InGa4P3As2 in R3m | HSE06 (remark: without LO-TO splitting) | ω_max(Γ) 385 cm^-1
Ta2Mo in P-3m1 | EAM (force field) | bulk modulus K 208 GPa
Co3SiAl2 in P4/mmm | r2SCAN | magnetization M 0.24 Bohr magnetons per atom
Ag4Cd2Si2SeS7 in Pm | r2SCAN | heat of formation -0.57 eV atom⁻¹
SiSn in Cm | PBEsol | N(E) within ~0.2 eV of E_F 0.413 states/eV per atom
Pb2ZnSeTe2 in I-4m2 | TASK | CBM effective mass 0.60 m₀
half-Heusler TaIrGe | HISS | calculated bandgap 1.93 eV; vs observed: band gap = 1.64 eV (cubic half-Heusler (LiAlSi-type), ceramic, 300 K, UV-vis diffuse reflectance)
Ga3AlP2As2 in R3m | PBEsol (remark: doubtful) | orientationally averaged electronic relative permittivity ε_r,∞ 11.14 | orientationally averaged refractive index in the long-wavelength limit 3.338
Ga7P3As2Sb2 in R3m, under +3.6% shear between [11-20] and [0001] | PBEsol | E_strain 3.364 meV per atom | stress in shear 1.293 GPa
TiGe3N4O2 in P1 | r2SCAN (remark: doubtful) | CBM effective mass 3.70 m₀
Cd3HgSe2Te2 in P3m1 | CAM-B3LYP | calculated smallest valence-to-conduction band gap at the same k-point 2.849 eV
Hf3Ru2Co in P4/mmm | PBEsol | N(E) within ~0.2 eV of E_F 0.552 states/eV per atom | Hill-averaged shear modulus G_H 86.92 GPa | VRH Young's modulus 227.8 GPa | elastic modulus C11 353.4 GPa | elastic modulus C12 129.2 GPa | elastic modulus C13 124.0 GPa